Simulation summary

HSE06 run on ZrNi2Si, (10-10) film, about 10 Å thick (on the ordered crystal's own axes), with Pt for the outermost Ni finished: calculated E_gap = 0.00 eV
GW (G0W0 from r2SCAN) run on RhAsTe in Pca2_1, orthorhombic, (0 1 0) surface plane, thickness t = 12.3 Å finished: calculated E_gap = 0.93 eV
PBEsol+D3 run on Cs2SrSn2Se4 in C2/m, monoclinic, (0 1 0) surface plane, thickness t = 6.3 Å (remark: doubtful: the cells may differ in a second way, such as a distortion that only some of them made, so their differences needn't come from the stated change) finished: calculated E_gap = 1.58 eV
MS0 run on Co4Ni6CuRu in I4/mmm, tetragonal finished: calculated E_gap = 0.00 eV
HSE12 run on V5Mo4Rh in P4/mmm, (110) surface, 4.3 Å film finished: calculated E_gap = 0.00 eV
rev-vdW-DF2 run on WMoS2Se2 in Pmc2_1, orthorhombic finished: calculated E_gap = 0.85 eV [observed: WMoS2Se2 (alloy, P63/mmc): optical gap 1.74 eV (nanostructure, UV-Vis absorbance)]
LDA run on CoPdNi2 in P4/mmm, tetragonal, (1 1 0) surface plane, thickness t = 9.1 Å finished: calculated E_gap = 0.00 eV
HSE06 run on TbIr2B2 in Fddd, orthorhombic finished: calculated E_gap = 0.00 eV
r2SCAN run on Sc2ZrN3, thin film exposing the (001) face, around 10 Å thick, {110} surface in the parent cubic setting, substitutional Y on the outermost Sc sites finished: calculated E_gap = 0.00 eV
HSE06 run on La3CoGa3Ge2 in P-62m, (10-10) surface, 12.4 Å film finished: calculated E_gap = 0.00 eV
HSE06 run on La5FeAg2 in Pbam, orthorhombic, (0 1 0) surface plane, thickness t = 18.3 Å finished: calculated E_gap = 0.00 eV
HSE06 run on Sc4ZrAg5 in P4/mmm, (110) surface, 7.1 Å film finished: calculated E_gap = 0.00 eV
WC run on Ni4S, thin film exposing the (001) face, around 10 Å in thickness finished: calculated E_gap = 0.00 eV
GW (G0W0 from r2SCAN) run on BaZrN2 in P4/nmm, tetragonal, (1 0 0) surface plane, thickness t = 4.1 Å finished: calculated E_gap = 2.51 eV [observed: bulk BaZrN2 (P4/nmm): band gap 1.97 eV (polycrystal, optical absorption edge)]
HSE06 run on Th4PNAs2O2 in Pm finished: calculated E_gap = 1.25 eV
HSE12s run on RhPdNiAl in F-43m, cubic, (1 1 0) surface plane, thickness t = 6.3 Å finished: calculated E_gap = 0.00 eV
r2SCAN run on Cd6SSe4Te in C2, monoclinic finished: calculated E_gap = 1.04 eV
PBEsol run on CoCu in Pmma, orthorhombic finished: calculated E_gap = 0.00 eV
PBEsol run on BaSrUNiO6 in F-43m, cubic (remark: doubtful) finished: calculated E_gap = 0.78 eV
r2SCAN+D3(BJ) run on Au2SeCl2 in P-1, triclinic finished: calculated E_gap = 0.26 eV
HISS run on In2BiSe in Fddd, orthorhombic finished: calculated E_gap = 0.00 eV
HISS+SOC run on TaN in I41md finished: calculated E_gap = 0.95 eV [observed: TaN (ε, hexagonal, P-62m): band gap 0 eV (a metal, no gap)]
sX-LDA run on CsNa2Bi in P-3m1, trigonal (remark: doubtful: the gap is so narrow that the bands may be crossed or inverted) finished: calculated E_gap = 0.04 eV
HSE06 run on Mo3PtSe2S2Te4 in Cm finished: calculated E_gap = 0.00 eV